mBJ predicts that Pb2BiNbO6 [#38] ((010)-plane biaxial strain: -3%, cell clamped out of plane) has a mean electron effective mass of 0.91 electron masses.

r2SCAN predicts that altaite (lead(II) telluride) (+2.4% axial strain along [001] at fixed cross-section) has a calculated smallest direct gap of 1.105 eV. Experimentally, unstrained PbTe (rocksalt, Fm-3m) has a smallest direct gap of 0.32 eV (300 K, direct).

PBE gives MnCoNi6 [#25] (uniaxially strained by +4.5% along [001]) a net magnetic moment of 1.1 μB per atom.

PBEsol predicts that thallium metal [#194] ((0001) in-plane biaxial strain of +1%) (remark: doubtful: the k-mesh, or the interpolation on it, may be too coarse) has a lowest optical phonon at the zone centre (negative if imaginary) of 32.42 cm⁻¹.

PBE predicts that Tb3Ni5Ga [#74] has a formation energy of -0.4 eV per atom.

PBEsol+D3(BJ) gives Ga2AlB3N6 [Amm2] (remark: doubtful: it includes the strain energy of another functional's geometry) a formation energy of -0.5 eV per atom.

r2SCAN predicts that Au5Cl4Br [#139] (remark: doubtful: it relaxed to a cell whose proportions differ from the given one's by over 8%) has a volume of 26 Å³ per atom.

PBEsol+D3(BJ)-ATM gives In2GaAlO6 [#187] a lowest optical phonon at the zone centre (negative if imaginary) of 88.00 cm⁻¹.

PBEsol predicts that Mg3ZnSe4 [Pm-3m] has a bulk modulus of 69 GPa.

PBE predicts that Hf5NbC2N4 [#164] has a density of states within about 0.4 eV of the Fermi level of 0.296 states/eV per atom.

PBEsol gives Hg6Sb3As [#166] a calculated band gap of 0.0 eV.

LDA gives Sc2YInO6 [R3] a mean electron effective mass of 0.52 electron masses.

AM05 predicts that PdSe [P42/m] has a calculated band gap of 0.0 eV. Experimentally, it has a band gap of 0.2 eV (thermal gap).

HSE06@PBE gives a 2D form of In3GaSe4 (under an in-plane biaxial strain of +4%) an ionization potential of 6.1 eV.

PBE predicts that TiMoRu2 [#123] has a lowest optical phonon at the zone centre (negative if imaginary) of 127.0 cm⁻¹.

SCAN gives HfGeTi2O8 [#25] a mean electron effective mass of 0.54 electron masses.

LDA predicts that HfSiC2 [#8] ((001) in-plane biaxial strain of -3%) has an energy relative to the unstrained cell of 30.59 meV/atom and a mean in-plane stress, positive in tension of -14.79 GPa.

PBE+D3(BJ) gives Sn2GeSiSe8 [#47] a density of states within about 0.4 eV of the Fermi level of 0.400 states/eV per atom.

PET-MAD-S 1.6 (machine-learned potential) gives GeSi2C2Sn [#156] ((0001)-plane biaxial strain: +3.6%, cell clamped out of plane) an energy relative to the unstrained cell of 30.66 meV/atom and a mean in-plane stress, positive in tension of 8.142 GPa.

PBEsol predicts that GeAlAsSe [#123] has a volume of 20 Å³ per atom.

PBE predicts that KLiTa2O6 [R3] (remark: doubtful: the result may have an error that comes from the set-up or the analysis) has a mean electron effective mass of 0.70 electron masses.

PBE predicts that RhCoAl2 [P4/mmm] has a formation energy of -0.8 eV per atom.

MS2 predicts that SiGe [#166] ((0001) in-plane biaxial strain of +2%) has an energy relative to the unstrained cell of 10.75 meV/atom and a mean in-plane stress, positive in tension of 3.923 GPa.

HSE06 predicts that sodium bromide [#225] (keeping the AgBr lattice) has a calculated smallest direct gap of 5.536 eV. In experiments on unstrained NaBr (Fm-3m), the band gap is 7.1 eV.